Computed values

formula & space group & case & method & remark & result & measured \\
\hline
vacancy-ordered double perovskite rubidium chloroplatinate & - & +1% (001) biaxial strain, out-of-plane dimension fixed & DD-RSH-CAM & - & computed energy gap 5.03 eV & - \\
C4H8N10O8 & P-1 & -3% biaxial strain in the (001) plane & r2SCAN+D3(BJ) & - & atomic volume 9.2 Å3/atom & unstrained C4H8N10O8 (P-1): volume 9.79 Å³/atom (296 K, diffraction) \\
Cr2Ni3 & I4/mmm & - & SevenNet-l3i5 (machine-learned potential) & - & lowest ω$_{opt}$(Γ) (< 0 if imaginary) 102.8 cm-1 & - \\
WFeB2 & Pnma & - & AM05 & - & computed energy gap 0.00 eV & - \\
Ta2Mo5 & R-3m & +2% biaxial strain in the (10-10) plane & r2SCAN & - & atomic volume 16.6 Å3/atom & - \\
monoclinic Sn$_2$Ge$_2$SeTe$_3$ & No. 8 & +4.5% [010]/[001] shear strain & PBEsol & doubtful: the gap is so narrow that the bands may be crossed or inverted & computed energy gap 0.07 eV & - \\
Cd3Hg5S4Se4 & P3m1 & - & Stillinger-Weber (force field) & - & K$_0$ 59 GPa & - \\
orthorhombic niobium trialuminide & No. 25 & - & LDA & doubtful: it includes the strain energy of another functional's geometry & E − E(Pm-3m) 32.11 meV atom⁻¹ & - \\
monoclinic Ag$_2$CdSiS$_2$Se$_2$ & No. 5 & under uniaxial strain of +0.8% in the [010] direction & B3LYP & - & computed E$_g$ (direct) 2.143 eV & - \\
D022 tantalum trialuminide & - & - & TPSS & - & D(E) averaged from about 0.2 eV below to about 0.2 eV above E$_F$ 0.168 states/eV per atom; ⟨v$_F$⟩ 3.280 10⁵ m/s & - \\
tetragonal CoPt$_6$In & No. 123 & - & r2SCAN & not the ground state & atomic volume 15.4 Å3/atom & - \\
Sr2FeTaO6 & P4/mmm & - & LDA (VWN) & - & D(E) averaged from about 0.2 eV below to about 0.2 eV above E$_F$ 0.271 states/eV per atom; spin polarisation in the vicinity of the Fermi level -44.47 %; largest atomic spin magnetic moment 3.096 μ_B & - \\
monoclinic Ba$_2$SrPbTe$_4$ & No. 10 & - & LDA & - & atomic volume 37.4 Å3/atom & - \\
trigonal Ti$_3$Fe$_3$CN$_5$ & No. 156 & lattice fixed to that of Ti$_3$Al$_3$CN$_5$ & r2SCAN & - & net magnetic moment μ 0.55 Bohr magnetons per atom & - \\
cubic BaSrSnBiO$_6$ & No. 216 & - & HSE06 & doubtful: it includes the strain energy of another functional's geometry & formation energy -1.98 eV/atom & - \\
rhombohedral MnAl$_2$GeO$_6$ & No. 146 & - & HSE06 & - & K$_0$ 222 GPa & - \\
tetragonal SrAuPb$_2$Ge & No. 107 & - & r2SCAN & - & atomic volume 27.7 Å3/atom & - \\
MnCuSn & I4mm & at 8 GPa & PBEsol+DMFT & - & long-time d-shell moment in the paramagnet (maximum over sites) 2.997 μ_B; largest instantaneous d-shell magnetic moment 3.240 μ_B & - \\
rhombohedral Nb$_2$V$_3$Mo & No. 166 & -3% isotropic strain within the (0001) plane & PET-OMAD-S (machine-learned potential) & - & atomic volume 14.8 Å3/atom & - \\
CaZrTeO6 & P312 & - & HSE06 & - & atomic volume 13.7 Å3/atom & - \\
URh2Si2 & I4/mmm & +1.2% (110) biaxial strain & PBEsol+SOC & - & computed energy gap 0.00 eV & - \\
monoclinic Cs$_2$RbKCd$_4$P$_4$ & No. 12 & -1% isotropic strain within the (010) plane & r2SCAN & - & harmonic average of the effective mass of holes over crystal directions 0.141 m0; total energy per atom referenced to zero strain 1.535 meV atom⁻¹; average of the two in-plane principal stresses (tension taken as positive) -0.674 GPa & - \\
Hf2V2SiGe & Fmm2 & - & MACE-MPA-0 (machine-learned potential) & - & atomic volume 16.3 Å3/atom & - \\
Pb2Se3 & R-3m & - & vdW-DF3-opt1 & - & atomic volume 27.1 Å3/atom & - \\
Bi4As2Te3 & P-3m1 & - & rVV10 & - & G$_{Hill}$ 24.18 GPa; aggregate Young's modulus Y (VRH) 60.22 GPa; elastic constant C$_{11}$ 82.30 GPa; elastic constant C$_{12}$ 21.93 GPa; elastic constant C$_{13}$ 26.08 GPa; elastic constant C$_{33}$ 49.70 GPa & - \\
monoclinic Ca$_2$NiN$_2$ & No. 12 & - & HSE06 & doubtful & computed energy gap 0.66 eV & - \\
tetragonal Ti$_3$PtAu$_2$ & No. 123 & - & r2SCAN & - & D(E) averaged from about 0.2 eV below to about 0.2 eV above E$_F$ 1.091 states/eV per atom; spin polarisation in the vicinity of the Fermi level 34.36 %; largest atomic spin magnetic moment 1.011 μ_B & - \\
tetragonal Cr$_5$AlSi$_4$ & No. 123 & - & PET-OMat-S (machine-learned potential) & - & elastic constant C$_{44}$ 33.94 GPa; ν$_{VRH}$ 0.378; longitudinal wave speed c$_L$ in a polycrystal 5.742 km s⁻¹; S-wave velocity of the polycrystalline material 2.545 km s⁻¹; Debye characteristic temperature from elastic data 368.9 K & - \\
rhombohedral Sb$_2$AsTe & No. 166 & - & PBEsol & - & atomic volume 26.9 Å3/atom & - \\
TiCo2Sn & P4/mmm & +0.5% biaxial strain in the (001) plane & PBEsol+DMFT & - & long-time d-shell moment in the paramagnet (maximum over sites) 0.465 μ_B; largest instantaneous d-shell magnetic moment 1.602 μ_B; quasiparticle mass enhancement 1/Z 1.764 & - \\
Hf3Pt & Pm-3n & - & TPSS & - & D(E) averaged from about 0.2 eV below to about 0.2 eV above E$_F$ 1.109 states/eV per atom & - \\
orthorhombic dicobalt carbide & No. 58 & +1.6% strain along [001], no Poisson relaxation & MVS & - & D(E) averaged from about 0.2 eV below to about 0.2 eV above E$_F$ 0.962 states/eV per atom & - \\